Simulation summary

| compound | symmetry | system | functional | remark | result | lab value |
|---|---|---|---|---|---|---|
| CaNiO | #131 | - | r2SCAN meta-GGA | - | elastic constant C44 38.23 GPa; Poisson's ratio (Hill average) 0.284; longitudinal speed of sound in a polycrystal 6.320 km/s; transverse speed of sound in a polycrystal 3.471 km/s; elastic Debye temperature 473.6 K | - |
| Be$_{4}$CdTe$_{5}$ | #119 | - | PET-OMat-S+D3(BJ) (machine-learned potential) | - | elastic constant C44 36.75 GPa; Poisson's ratio (Hill average) 0.270; longitudinal speed of sound in a polycrystal 4.217 km/s; transverse speed of sound in a polycrystal 2.369 km/s; elastic Debye temperature 272.0 K | - |
| In2GaAlAs4 | P3m1 | - | DFT (PBEsol) | - | elastic constant C44 25.22 GPa; Poisson's ratio (Hill average) 0.286; Vickers hardness (empirical estimate) 4.629 GPa; longitudinal speed of sound in a polycrystal 4.478 km/s; transverse speed of sound in a polycrystal 2.452 km/s; elastic Debye temperature 276.6 K | - |
| hexagonal GdPdAl | - | - | HSE06 hybrid DFT | - | elastic constant C44 47.36 GPa; largest spin moment on one atom 7.161 μB | - |
| FeNi$_{7}$ | #187 | - | MACE-MPA-0 (machine-learned potential) | - | elastic constant C44 71.95 GPa; Poisson's ratio (Hill average) 0.311; longitudinal speed of sound in a polycrystal 6.050 km/s; transverse speed of sound in a polycrystal 3.168 km/s; elastic Debye temperature 474.3 K | - |
| Nb$_{2}$GaSi | #194 | - | PET-OMAD-S (machine-learned potential) | - | elastic constant C44 127.5 GPa; Poisson's ratio (Hill average) 0.256; longitudinal speed of sound in a polycrystal 6.046 km/s; transverse speed of sound in a polycrystal 3.465 km/s; elastic Debye temperature 443.4 K | - |
| Rb$_{2}$CdGeTe$_{4}$ | #121 | - | MACE-MPA-0 (machine-learned potential) | - | elastic constant C44 0.64 GPa; Poisson's ratio (Hill average) 0.374 | - |
| Ta$_{5}$W$_{4}$Al | #123 | - | SevenNet-l3i5 (machine-learned potential) | - | elastic constant C44 79.25 GPa; Poisson's ratio (Hill average) 0.388; longitudinal speed of sound in a polycrystal 4.450 km/s; transverse speed of sound in a polycrystal 1.901 km/s; elastic Debye temperature 249.1 K | - |
| Gd$_{2}$O$_{3}$ | #194 | - | LC-ωPBE | - | elastic constant C44 61.43 GPa; largest spin moment on one atom 6.930 μB; Poisson's ratio (Hill average) 0.318; longitudinal speed of sound in a polycrystal 5.360 km/s; transverse speed of sound in a polycrystal 2.768 km/s; elastic Debye temperature 366.2 K | Gd2O3 (C2/m): Debye temperature 362 K (polycrystal, from elastic constants, sonic resonance); Gd2O3 (cubic, Ia-3): Poisson's ratio 0.276 (293 K) |
| Pb$_{5}$C$_{2}$Ge$_{3}$ | #160 | - | PET-OMAD-S (machine-learned potential) | - | elastic constant C44 15.50 GPa; Poisson's ratio (Hill average) 0.343; longitudinal speed of sound in a polycrystal 2.980 km/s; transverse speed of sound in a polycrystal 1.457 km/s; elastic Debye temperature 164.4 K | - |
| Ti4IrRh3As4 | P-43m | on the lattice of Hf4IrRh3As4 | r2SCAN meta-GGA | - | elastic constant C44 65.58 GPa; Poisson's ratio (Hill average) 0.296; longitudinal speed of sound in a polycrystal 4.951 km/s; transverse speed of sound in a polycrystal 2.666 km/s; elastic Debye temperature 335.3 K | - |
| Ta3Sb4 | I4/mmm | - | PET-OMAD-S (machine-learned potential) | - | elastic constant C44 55.96 GPa; Poisson's ratio (Hill average) 0.289; longitudinal speed of sound in a polycrystal 3.996 km/s; transverse speed of sound in a polycrystal 2.177 km/s; elastic Debye temperature 264.3 K | - |
| NbRh8 | I4/mmm | - | PET-OMat-S (machine-learned potential) | - | elastic constant C44 166.7 GPa; Poisson's ratio (Hill average) 0.270; longitudinal speed of sound in a polycrystal 5.897 km/s; transverse speed of sound in a polycrystal 3.309 km/s; elastic Debye temperature 450.2 K | - |
| ZrAgSn | #189 | - | DFT (PBEsol) | - | elastic constant C44 52.49 GPa; Poisson's ratio (Hill average) 0.324; longitudinal speed of sound in a polycrystal 4.426 km/s; transverse speed of sound in a polycrystal 2.258 km/s; elastic Debye temperature 277.0 K | - |
| Mg2Cd2SSe3 | P3m1 | - | MACE-MPA-0 (machine-learned potential) | - | elastic constant C44 13.80 GPa; Poisson's ratio (Hill average) 0.341; longitudinal speed of sound in a polycrystal 3.977 km/s; transverse speed of sound in a polycrystal 1.952 km/s; elastic Debye temperature 215.6 K | - |
| In$_{3}$PAs$_{2}$ | #119 | - | GFN1-xTB (tight binding) | - | elastic constant C44 21.49 GPa; Poisson's ratio (Hill average) 0.366; Vickers hardness (empirical estimate) 2.548 GPa; longitudinal speed of sound in a polycrystal 3.887 km/s; transverse speed of sound in a polycrystal 1.788 km/s; elastic Debye temperature 198.6 K | - |
| Ga$_{2}$Al$_{4}$P$_{5}$As | #156 | - | PET-OMAD-S (machine-learned potential) | - | elastic constant C44 37.53 GPa; Poisson's ratio (Hill average) 0.271; Vickers hardness (empirical estimate) 6.437 GPa; longitudinal speed of sound in a polycrystal 6.524 km/s; transverse speed of sound in a polycrystal 3.659 km/s; elastic Debye temperature 441.3 K | - |
| Rb$_{2}$NbSeCl$_{5}$ | #107 | - | PET-MAD-S 1.6 (machine-learned potential) | - | elastic constant C44 10.09 GPa; Poisson's ratio (Hill average) 0.278; longitudinal speed of sound in a polycrystal 2.765 km/s; transverse speed of sound in a polycrystal 1.533 km/s; elastic Debye temperature 165.2 K | - |
| ZrRhAl | #189 | - | PET-OMAD-S (machine-learned potential) | - | elastic constant C44 70.26 GPa; Poisson's ratio (Hill average) 0.359; longitudinal speed of sound in a polycrystal 5.349 km/s; transverse speed of sound in a polycrystal 2.507 km/s; elastic Debye temperature 328.0 K | - |
| Ca$_{2}$MgPd$_{4}$Ga$_{3}$ | #115 | - | PET-OMat-S (machine-learned potential) | - | elastic constant C44 26.38 GPa; Poisson's ratio (Hill average) 0.393; longitudinal speed of sound in a polycrystal 3.892 km/s; transverse speed of sound in a polycrystal 1.633 km/s; elastic Debye temperature 203.8 K | - |
| VCuCd2 | P4/mmm | on the lattice of VCuGa2 | DFT (PBEsol) | doubtful: a control may not isolate what it is meant to, or may not be quite as described | elastic constant C44 165.3 GPa | - |
| Ga$_{3}$Al$_{4}$P$_{6}$Sb | #160 | - | PET-MAD-S 1.6 (machine-learned potential) | - | elastic constant C44 39.51 GPa; Poisson's ratio (Hill average) 0.256; Vickers hardness (empirical estimate) 6.570 GPa; longitudinal speed of sound in a polycrystal 6.208 km/s; transverse speed of sound in a polycrystal 3.553 km/s; elastic Debye temperature 422.7 K | - |
| La$_{2}$MnAlO$_{6}$ | #123 | - | DFT (PBEsol) | doubtful | elastic constant C44 99.17 GPa; Poisson's ratio (Hill average) 0.277; longitudinal speed of sound in a polycrystal 7.014 km/s; transverse speed of sound in a polycrystal 3.898 km/s; elastic Debye temperature 582.5 K | - |
| Pd$_{7}$Al | #139 | - | SevenNet-l3i5 (machine-learned potential) | - | elastic constant C44 73.75 GPa; Poisson's ratio (Hill average) 0.376; longitudinal speed of sound in a polycrystal 4.796 km/s; transverse speed of sound in a polycrystal 2.138 km/s; elastic Debye temperature 289.9 K | - |